DFT results

MgSnN2 (space group P3m1), -3% equibiaxial strain in (0001), other strain components zero by WC (remark: without LO-TO splitting) => top zone-centre optical mode 683 cm⁻¹
GaB4N5 (space group R3m) by GFN1-xTB (tight binding) (remark: without LO-TO splitting) => top zone-centre optical mode 1137 cm⁻¹
Sb2S3 (space group R-3m) by r²SCAN+rVV10 (remark: without LO-TO splitting) => top zone-centre optical mode 293 cm⁻¹
rutile TiO2 (space group P42/mnm), applied [110]–[001] shear of +3.6% by GFN1-xTB (tight binding) (remark: without LO-TO splitting) => top zone-centre optical mode 671 cm⁻¹; vs expt.: unstrained TiO2 (rutile, P42/mnm): highest zone-centre phonon 826 cm⁻¹ (Raman)